Computed values

compound; space group; case; experiment; functional; remark; total magnetic moment per atom [μ_B/atom]
L12 Ni₃Pd; -; -; Ni0.75Pd0.25 (alloy, Fm-3m): saturation moment per atom 0.59 μB; r2SCAN; -; 0.67
FePtAuNi; Pmmm, orthorhombic; -; -; PW91; not the ground state; 1.06
PrAlSn; I4₁md, tetragonal; -; -; rSCAN; -; 0.82
SrFeO₂; P4/mmm, tetragonal; ferromagnetic; -; LDA; -; 0.62
AuFeV₂O₇; C2, monoclinic; +1.5% (001) biaxial strain; -; PBE; -; 0.45
BaMn2Bi2; I4/mmm; +1.2% biaxial strain in the (100) plane; -; LDA; -; 0.00
MnCoGa₂; I4/mmm, tetragonal; -; MnCoGa2 (Fm-3m): saturation moment per atom 0.335 μB (5 K, magnetometry); PBE; -; 0.00
CaCu5-type LaNi₅; P6/mmm, hexagonal; at p = 8 GPa; -; PBEsol; doubtful; 0.19
FePO4; Cmcm; spins ferromagnetic; -; rSCAN; -; 0.83
Li₆CoAs₂; P6̄2m, hexagonal; -; -; PBEsol; -; 0.06
CoAgCu₂; C2/m, monoclinic; +3% (001) biaxial strain; -; LDA; -; 0.38
RhPt₂Ni; P3m1, trigonal; in the unit cell of RhCo₂Ni; -; r2SCAN; -; 0.54
La₂FeAlO₆; Fm3̄m, cubic; -; -; PBEsol; -; 0.10
CuMnSb; I-4m2; -; -; AM05; -; 0.00
WMoCo6; P-6m2; -0.5% biaxial strain in the (0001) plane; -; LDA; -; 0.10
FeZn; Pm3̄m, cubic; -; -; PBEsol; -; 0.97
ZrVN₂; P4/mmm, tetragonal; +0.75% uniaxial strain parallel to [110]; -; PBEsol; -; 0.21
FePt2Ni; P4/mmm; -; -; PBE; -; 1.21
Bi₂FeAlO₆; R3, rhombohedral; -; -; LDA+U; not the ground state; 0.50
Gd₂MnFeSi₂; P4̄m2, tetragonal; -; -; PBEsol; -; 2.76
grattarolaite (Fe₃PO₇); R3m, rhombohedral; biaxially strained by +2.4% in the (0001) plane, cell otherwise fixed; -; LDA; not the ground state; 1.36
FeI2; -; sheet, +2% uniaxial strain along a shortest lattice vector, other dimensions held; -; PBEsol; -; 1.33
Cs₂AgTiF₆; Fm3̄m, cubic; at p = 3 GPa; -; PBEsol; -; 0.10
Ca₂PdVO₅; P1̄, triclinic; -; -; PBE+U; -; 0.06
EuLiO2; R-3m; -; -; PBE; -; 1.50
FeMn₂Pt; Pmmm, orthorhombic; -; -; PBE; "not the ground state; doubtful"; 0.49
Sr2ZrRuO6; P4/mmm; -; -; PBEsol; not the ground state; 0.14
MnPtCo₂; P4mm, tetragonal; -; -; r2SCAN; -; 1.89
MnZn₃; P4/mmm, tetragonal; -; -; LDA; -; 0.00
PVO₄; Cmmm, orthorhombic; -2.4% (001) biaxial strain; -; PBEsol; -; 0.00
CuCo₂Ni; Pmm2, orthorhombic; -; -; PBEsol; -; 1.01
MnSiO₃; R3̄, rhombohedral; in the unit cell of MnGeO₃; -; MS2; -; 0.00